Q: What does r²SCAN+rVV10 with HSE06 band edges give for Ca₂Ge (001) [Pnma] covered by W₂C (010) [Pbcn] (remark: this method failed a lab check: a barrier's change between two metals on one substrate)?
A: The n-type SBH is 0.48 eV and the p-type SBH is 0.22 eV.

Q: What does r²SCAN give for I1 K1 O6 Pt1 (P312)?
A: The √⟨u_c²⟩ of K at 298 K is 0.105 Å, the root-mean-square displacement of potassium perpendicular to the c axis at 298 K is 0.135 Å, the √⟨u_c²⟩ of Pt at 298 K is 0.090 Å, the root-mean-square displacement of platinum perpendicular to the c axis at 298 K is 0.062 Å, the √⟨u_c²⟩ of I at 298 K is 0.090 Å and the root-mean-square displacement of iodine perpendicular to the c axis at 298 K is 0.063 Å.

Task: estimate the r²SCAN result for CaIr4Si3 (P4/mmm).
Answer: magnitude of the Ir quadrupole coupling constant 144 MHz and highest ν_NQR(Ir) 72.2 MHz

Task: estimate the r²SCAN result for the Mössbauer signal from 197Au nuclei in Au1 Pd1 Sc1 Y1 (Amm2).
Answer: Au quadrupole splitting 2.29 mm/s, gold electric field gradient (Vzz) 20.8 ×10²¹ V/m² and asymmetry parameter of the electric field gradient at Au 0.48

Q: What does r²SCAN + SOC give for BaMnSi (Cmcm)?
A: The magnetic anisotropy constant K is 0.28 MJ/m³ and the MAE is 0.16 meV per magnetic atom.

Q: What does r²SCAN give for MgCd2O3 (Cc)?
A: The √⟨u_a²⟩ of Mg at 298 K is 0.092 Å, the root-mean-square displacement of magnesium atoms along b at 298 K is 0.089 Å, the √⟨u_c²⟩ of Mg at 298 K is 0.090 Å, the √⟨u_a²⟩ of Cd at 298 K is 0.105 Å, the root-mean-square displacement of cadmium atoms along b at 298 K is 0.103 Å and the √⟨u_c²⟩ of Cd at 298 K is 0.109 Å.

Q: What does r²SCAN+rVV10 give for Ba4 Pt1 (P2/m)?
A: The mean atoms-in-molecules (AIM) basin volume for Ba is 53.7 Å^3 and the mean atoms-in-molecules (AIM) basin volume for Pt is 47.1 Å^3.

Q: What does r²SCAN give for Ba3 N3 Os1 (P6₃/m)?
A: The magnitude of the Os quadrupole coupling constant is 648 MHz and the highest ν_NQR(Os) is 324 MHz.

Task: estimate the r²SCAN with HSE06 band edges result for a Geᵢ center in Ge1 O16 Sn7 (Immm) (at the defect's most favorable μ limit) (remark: further charges may be stable).
Answer: formation energy with the Fermi level at midgap -1.36 eV

Task: estimate the r²SCAN result for Al3 Hf1 Sc5 (P6₃/mcm).
Answer: magnitude of the Al quadrupole coupling constant 2.85 MHz and highest ν_NQR(Al) 0.856 MHz

Task: estimate the r²SCAN + SOC result for negative charge carriers (e⁻) in Bi3 S1 Te2 (P-3m1) (remark: The undoped crystal's own electrons and holes change the coefficient by 10 μV/K or more up to 10²⁰ per cm³ at 300 K, up to 10²⁰ at 600 K and up to 10²¹ at 900 K, and the second set's often at heavier doping and lower temperature too. Those values, of which some even have their sign reversed, hang on the gap, and on giving electrons and holes the same relaxation time. r2SCAN usually makes a gap too narrow. HSE06 gives these bands a gap of 0.04 eV).
Answer: absolute Seebeck coefficient S(T = 600 K) at doping level N = 1e+19 cm⁻³ 17 μV K⁻¹

Q: What does r²SCAN+rVV10 give for Br3 Cs8 I4 (C2/m)?
A: The ΔEf is -1.72 eV per atom.

Task: estimate the r²SCAN result for Ge1 O6 Si2 (C2/c) (for T = 600 K).
Answer: lattice thermal conductivity along the a axis within a single 100 nm grain 3.5 W/(m·K), κL ∥ b (within one 100 nm grain) 2.1 W/(m·K) and intragrain lattice thermal conductivity along c for a grain size of 100 nm 3.5 W/(m·K)

Task: estimate the r²SCAN+rVV10 with HSE06 band edges result for a Mn(Pd) center in O5 Pd1 Se2 (C2/c) (equilibrated with the crystal's decomposition phases).
Answer: formation energy at the VBM for charge state +1 0.11 eV and formation energy at the VBM for charge state 0 1.42 eV

Q: What does r²SCAN give for TiCo₂ deposited on GaN (0001)?
A: The interfacial energy per unit area (γ_int) is 0.78 J m-2.

Q: What does G0W0 and the Wannier-Mott model, for the lowest exciton, which may be dark or indirect give for monoclinic copper germanium sulfide (r²SCAN-relaxed geometry) (remark: with the binding by the Wannier–Mott model)?
A: The computed Eg^opt is 1.01 eV.
Measurements on it find a band gap of 1.59 eV (exciton photoluminescence).

Q: What does DD-RSH-CAM give for Si vacancy in diamond cubic Si (Fd-3m) (remark: In silicon the first supercell misses the pairing of the vacancy's bonds. The larger one starts from its structures, and may miss that too, so +1 can come out stable, which it isn't)?
A: The trap level Et − Ev (0/−) is 0.78 eV and the trap depth Ec − Et (0/−) is 0.31 eV.

Q: What does r²SCAN with HSE06 band edges give for a Sb(Ge) center in Ge2 N2 O1 (Cmc2₁) (equilibrated with the crystal's decomposition phases)?
A: The formation energy at the VBM for charge state +1 is 0.10 eV.

Q: What does r²SCAN give for H1 K1 N1 O2 P1 (R-3) (for T = 300 K)?
A: The percentage of the inverse lifetime of heat-carrying phonons due to four-phonon collisions is 11 and the percent of lattice heat conduction due to interband phonon tunneling is 26.

Task: estimate the r²SCAN + SOC result for Fe4Al3Si (P4/mmm).
Answer: magnetic anisotropy constant K 0.23 MJ/m³ and MAE 0.067 meV per magnetic atom

Q: What does HSE06 + SOC give for negative charge carriers (e⁻) in Ga1 Pt2 Sb1 Ti2 (I-42d)?
A: The (S²σ/τ)_max at T = 300 K is 18 ×10¹⁰ W/(m K² s), the (S²σ/τ)_max at T = 600 K is 40 ×10¹⁰ W/(m K² s) and the (S²σ/τ)_max at T = 900 K is 51 ×10¹⁰ W/(m K² s).

Q: What does r²SCAN give for TbRh4B4 (P42/nmc)?
A: The lowest plasmon frequency is 17.79 eV.

Task: estimate the r²SCAN+rVV10 result for Ia-3d Y3Al5O12(110) on F-43m InAs(110).
Answer: work of separation 0.78 J m-2 and dipole-induced potential shift at the interface -0.73 eV

Task: estimate the r²SCAN result for Ba1 Co1 Si2 (Pmmn).
Answer: visible light transmittance of a 10 nm film 39 %

Task: estimate the r²SCAN with HSE06 band edges result for a Nᵢ center in cadmium germanium nitride (I-42d) (equilibrated with the crystal's decomposition phases) (remark: further charges may be stable).
Answer: formation energy at the VBM for charge state +3 0.86 eV and formation energy at the VBM for charge state +2 1.11 eV

Q: What does r²SCAN + SOC give for CsMnInCl6 (P312)?
A: The μ_orb of Mn (spins ∥ c) is 0.005 μ_B and the m_orb(Mn) for M ∥ [1 −1 0] is 0.004 μ_B.

Task: estimate the HSE06 + SOC result for mobile holes (h⁺) in Ba2 F2 S3 Sn1 (Pnma).
Answer: absolute Seebeck coefficient S(T = 300 K) at doping level N = 1e+18 cm⁻³ 592 μV K⁻¹, absolute Seebeck coefficient S(T = 300 K) at doping level N = 1e+19 cm⁻³ 396 μV K⁻¹, absolute Seebeck coefficient S(T = 300 K) at doping level N = 1e+20 cm⁻³ 215 μV K⁻¹ and absolute Seebeck coefficient S(T = 300 K) at doping level N = 1e+21 cm⁻³ 78 μV K⁻¹

Task: estimate the r²SCAN result for La12YIn3 (P4/mmm).
Answer: yttrium electric field gradient (Vzz) -1.89 ×10²¹ V/m² and asymmetry parameter of the electric field gradient at Y 0.00

Task: estimate the HSE result for a Cd(Si) center in amorphous Si₂N₂O (average over sites) (remark: this method missed its lab check in oxides; a learned potential made the glass; only 1 of 6 sites gave a value).
Answer: vertical defect level above Ev, charge state -1 to 0 0.12 eV and unrelaxed charge transition level, energy below E_CBM, -1 → 0 in the -1 geometry 4.66 eV

Task: estimate the r²SCAN result for the Mössbauer signal from 193Ir nuclei in Al1 Ir1 Ti1 (P6₃/mmc).
Answer: Ir quadrupole splitting 3.78 mm/s, iridium electric field gradient (Vzz) 24.5 ×10²¹ V/m² and asymmetry parameter of the electric field gradient at Ir 0.00

Q: What does r²SCAN give for HfTaPt4 (C2/m)?
A: The asymmetry parameter of the electric field gradient at Ta is 0.49.

Task: estimate the r²SCAN result for Nb1 Pd1 Pt1 (Imm2).
Answer: platinum electric field gradient (Vzz) 9.13 ×10²¹ V/m² and asymmetry parameter of the electric field gradient at Pt 0.17